{"compound": "wurtzite CuI", "space_group": "P63mc", "system": "+1.6% uniaxial strain along [0001], other dimensions held", "method": "B3LYP", "calculated minimum direct band gap [eV]": 2.613, "experiment": "unstrained CuI (sphalerite, F-43m): band gap 3.06 eV (298 K)"}
{"compound": "trigonal Ge2Sc2Te5", "space_group": "P-3m1, no. 164", "system": "using the Ge2Ga2Te5 cell parameters", "method": "LDA", "calculated minimum direct band gap [eV]": 0.449}
{"compound": "WMoS4", "system": "sheet, +1% in-plane uniaxial strain perpendicular to the shortest lattice vector", "method": "GFN1-xTB (tight binding)", "calculated minimum direct band gap [eV]": 1.701}
{"compound": "W2MoS3Se3", "system": "sheet", "method": "HSE03", "calculated minimum direct band gap [eV]": 1.994}
{"compound": "orthorhombic BaSrHf2O6", "space_group": "Amm2, no. 38", "system": "+2% (001) biaxial strain", "method": "LDA", "calculated minimum direct band gap [eV]": 3.520}
{"compound": "Na2PtO2", "space_group": "Immm", "system": "-2.4% biaxial strain in the (001) plane", "method": "HSE06@PBE", "calculated minimum direct band gap [eV]": 3.314}
{"compound": "trigonal WMoSe3Te", "space_group": "P3m1, no. 156", "system": "+2% (0001) biaxial strain", "method": "HSE06", "calculated minimum direct band gap [eV]": 0.895}
{"compound": "InAl3O6", "space_group": "Cm", "system": "+1% biaxial strain in the (001) plane, other dimensions held", "method": "HSE06@PBE", "calculated minimum direct band gap [eV]": 4.883}
{"compound": "monoclinic In4Ga2P3As3", "space_group": "Cm, no. 8", "system": "+3.6% shear deformation between [001] and [010]", "method": "AM05", "calculated minimum direct band gap [eV]": 0.225}
{"compound": "In4Ga3AlN8", "space_group": "P-4", "method": "r²SCAN", "calculated minimum direct band gap [eV]": 0.825}
{"compound": "trigonal InSc2N3", "space_group": "P-3m1, no. 164", "method": "PBE", "calculated minimum direct band gap [eV]": 2.115}
{"compound": "21R-SiC", "space_group": "R3m", "system": "-2% biaxial strain in the (0001) plane", "method": "RPBE", "calculated minimum direct band gap [eV]": 2.986, "experiment": "unstrained SiC (3C, F-43m): smallest direct gap 6.0 eV (298 K)"}
{"compound": "rocksalt rubidium fluoride", "method": "HSE06+D4", "calculated minimum direct band gap [eV]": 7.492, "experiment": "band gap 10.3 eV (NaCl structure)"}
{"compound": "CdZnTe2", "space_group": "P3m1", "method": "PBEsol+D3", "calculated minimum direct band gap [eV]": 0.842}
{"compound": "diamond (carbon)", "system": "under 3 GPa", "method": "GW (G0W0@PBE)", "calculated minimum direct band gap [eV]": 7.376, "experiment": "C (diamond, Fd-3m) at ambient pressure: smallest direct gap 7.3 eV (Γ25'v to Γ15c)"}
{"compound": "rhombohedral AlBiFe2O6", "space_group": "R3, no. 146", "system": "under uniaxial strain of +0.75% in the [0001] direction", "method": "PBEsol", "calculated minimum direct band gap [eV]": 0.488}
{"compound": "monoclinic BAl7N8", "space_group": "Pm, no. 6", "method": "PBEsol0", "calculated minimum direct band gap [eV]": 5.900}
{"compound": "rhombohedral Hf3SSe5", "space_group": "R3, no. 146", "system": "biaxially strained by +1% in the (0001) plane, cell otherwise fixed", "method": "optB88-vdW", "calculated minimum direct band gap [eV]": 1.369}
{"compound": "GeSb2Te4 (GST124)", "system": "sheet", "method": "LDA", "calculated minimum direct band gap [eV]": 0.553}
{"compound": "rhombohedral Ge3Si", "space_group": "R3m, no. 160", "method": "WC", "calculated minimum direct band gap [eV]": 0.283}
{"compound": "monoclinic BiBr (bismuth monobromide)", "space_group": "C2/m, no. 12", "system": "using the BiI cell parameters", "method": "HSE06@PBE", "calculated minimum direct band gap [eV]": 1.027}
{"compound": "tetragonal Cu2CdTiTe4", "space_group": "I-42m, no. 121", "system": "under uniaxial strain of -1% in the [110] direction", "method": "PBE", "calculated minimum direct band gap [eV]": 0.382}
{"compound": "tetragonal B2S2Te", "space_group": "I41md, no. 109", "system": "under 3 GPa", "method": "HSE06@PBE", "calculated minimum direct band gap [eV]": 2.706}
{"compound": "orthorhombic perovskite barium titanate", "system": "-1% (001) biaxial strain", "method": "HSE03", "calculated minimum direct band gap [eV]": 4.037, "experiment": "unstrained BaTiO3 (tetragonal, P4mm): smallest direct gap 3.13 eV (single crystal, 298 K, from k^2 extrapolation, optical absorption edge)"}
{"compound": "monoclinic Sb2As2Se3Te3", "space_group": "Pm, no. 6", "system": "under uniaxial strain of -2.4% in the [100] direction", "method": "HSE06@PBE", "remark": "doubtful: the step to a band edge, which was taken from another method's bands, may not hold here", "calculated minimum direct band gap [eV]": 0.645}
{"compound": "cubic BaSrHfTiO6", "space_group": "F-43m, no. 216", "system": "under 15 GPa", "method": "PBE+U", "calculated minimum direct band gap [eV]": 3.087}
{"compound": "cubic hafnium pyrovanadate", "space_group": "Pa-3, no. 205", "system": "+2.4% (111) biaxial strain", "method": "HSE06", "calculated minimum direct band gap [eV]": 3.973}
{"compound": "rhombohedral TiSi4C5", "space_group": "R3m, no. 160", "system": "-2% (0001) biaxial strain", "method": "PBEsol", "calculated minimum direct band gap [eV]": 1.352}
{"compound": "rhombohedral MgZnO2", "space_group": "R3m, no. 160", "system": "biaxially strained by +1.6% in the (0001) plane, cell otherwise fixed", "method": "HSE06@PBE", "calculated minimum direct band gap [eV]": 3.360, "experiment": "MgZnO2 (alloy, P63mc): band gap 4.5 eV (film)"}
{"compound": "orthorhombic HfGeSi2O8", "space_group": "Pmmm, no. 47", "system": "under uniaxial strain of +3.6% in the [100] direction", "method": "GLLB-SC", "calculated minimum direct band gap [eV]": 3.827}
{"compound": "trigonal Al7GaN8", "space_group": "P3m1, no. 156", "method": "PBE", "calculated minimum direct band gap [eV]": 3.513}
{"compound": "zinc-blende SiGe", "space_group": "F-43m", "system": "-2.25% biaxial strain in the (001) plane", "method": "WC", "calculated minimum direct band gap [eV]": 1.824}